Simulation summary

When BeZnSnPbP<sub>4</sub> (space group I-4) is calculated with DFT (PBEsol), the cell volume per atom is 21.4 Å³ per atom.
We ran DFT (r2SCAN) on Ti<sub>4</sub>RhAu<sub>3</sub> (space group I4/mmm) and found that its cell volume per atom is 16.0 Å³ per atom.
We ran DFT (PBEsol) on Be<sub>2</sub>CdHgSe<sub>4</sub> (space group I-4) and found that its cell volume per atom is 21.8 Å³ per atom.
When ZrSeTe (space group P-3m1) is calculated with DFT-LDA, the cell volume per atom is 25.2 Å³ per atom.
When AuAgCu (space group Imm2) is calculated with DFT-LDA, the cell volume per atom is 14.7 Å³ per atom.
When PdNiCuAl (space group I-4m2) is calculated with DFT-LDA, the cell volume per atom is 12.0 Å³ per atom.
When AuGeAs2 (space group C2/m) (-0.75% biaxial strain in the (010) plane) is calculated with PET-OMat-S (machine-learned potential), the cell volume per atom is 20.5 Å³ per atom.
When FeCo<sub>2</sub>Ir<sub>6</sub> (space group P-31m) is calculated with DFT (PBEsol) (remark: not the ground state), the cell volume per atom is 13.1 Å³ per atom.
When ZrTiSi (space group I4/mmm) is calculated with OFR2, the cell volume per atom is 17.3 Å³ per atom.
We ran PET-OMat-S+D3(BJ) (machine-learned potential) on MgGa<sub>2</sub>SiAs<sub>4</sub> (space group I-42m) and found that its cell volume per atom is 23.1 Å³ per atom.
When CoAsO<sub>4</sub> (space group C2/m) (+1.2% biaxial strain in the (100) plane) is calculated with r2SCAN+D3(BJ), the cell volume per atom is 10.5 Å³ per atom.
We ran MACE-MPA-0 (machine-learned potential) on Hf2Ga (space group I4/mcm) and found that its cell volume per atom is 19.6 Å³ per atom. Experiment gives it a volume of 19.74 Å³/atom (diffraction).
We ran hybrid DFT (HSE06) on TaPt (space group Cmcm) (-1.5% biaxial strain in the (010) plane) and found that its cell volume per atom is 16.2 Å³ per atom.
When V<sub>6</sub>AlZn (space group Amm2) is calculated with PET-OMat-S (machine-learned potential), the cell volume per atom is 13.8 Å³ per atom.
We ran DFT (PBEsol) on TiAuIn (space group P6<sub>3</sub>/mmc) and found that its cell volume per atom is 18.0 Å³ per atom.
We ran DFT (r2SCAN) on LaZr<sub>3</sub>N<sub>4</sub> (space group Pm-3m) and found that its cell volume per atom is 13.6 Å³ per atom.